Calculated properties

| Formula | Space group | Theory | Remark | Result | observed |
|---|---|---|---|---|---|
| ψ-Au₃In₂ | - | r²SCAN | - | unscreened Drude plasma energy 6.93 eV; minimum Drude plasma frequency over polarization directions 6.36 eV; ħω of the lowest plasmon 10.20 eV; −ε1/ε2 at 633 nm 0.93; absorptance averaged over the solar spectrum in the opaque limit 24 %; light transmittance τv of a 10 nm layer 22 % | - |
| hexagonal ZnS | - | r²SCAN | - | second-order elastic constant C11 128 GPa; second-order elastic constant C12 58.8 GPa; second-order elastic constant C13 44.8 GPa; second-order elastic constant C33 152 GPa; second-order elastic constant C44 29.6 GPa | C11 124 GPa (single crystal, ultrasonic), C12 66.3 GPa, C13 46 GPa (single crystal, ultrasonic), C33 140 GPa (single crystal, ultrasonic), C44 28.6 GPa |
| ScMoO₄ | Pbcn | HSE06 | - | calculated energy gap 1.40 eV | - |
| Ba₂Ag₆InAl | C2/m | r²SCAN | - | second-order elastic constant C11 71.6 GPa; second-order elastic constant C12 39.8 GPa; second-order elastic constant C13 37.7 GPa; second-order elastic constant C22 57.9 GPa; second-order elastic constant C23 42.0 GPa; second-order elastic constant C33 75.1 GPa | - |
| Ti₂Ta₂Rh | I4/mmm | r²SCAN | - | mean atomic volume 16.4 Å³ per atom | - |
| YSc₂Sn | P4/mmm | r²SCAN | - | mean ε2 over 800–2500 nm (interband only, no Drude term) 26 | - |
| Cs₂HoTmO₄ | P3̄m1 | r²SCAN | 4f levels left out | distance to the convex hull 1 meV/atom; ρ 7.67 g/cm3 | - |
| Cs3NbF8 | P63mc | HSE06 | - | calculated direct gap Eg^dir 5.21 eV; calculated band gap with SOC 5.18 eV | - |
| Ti₃Te₂Se₂ | C2/m | r²SCAN | - | principal EFG component Vzz at the Te site -6.05 ×10²¹ V/m²; tellurium electric field gradient (EFG) asymmetry parameter 0.21; principal EFG component Vzz at the Se site 2.85 ×10²¹ V/m²; selenium electric field gradient (EFG) asymmetry parameter 0.08 | - |
| Cs₂KRhI₆ | Fm3̄m | r²SCAN+rVV10 | - | mean atomic volume 42.0 Å³ per atom | - |
| AlW2MoO8 | P2/c | r²SCAN+U shifted to the HSE06 gap | - | refractive index at 589 nm for light polarized at 52° to a 2.33; index of refraction along b at a wavelength of 589 nm 2.46; n(589 nm) at 23° from c 2.62 | - |
| SrMg₂Zn | Cmcm | r²SCAN | - | Sr 4d PDOS at EF (states/eV/Sr atom) 0.84; Zn 3d PDOS at EF (states/eV/Zn atom) 0.004 | - |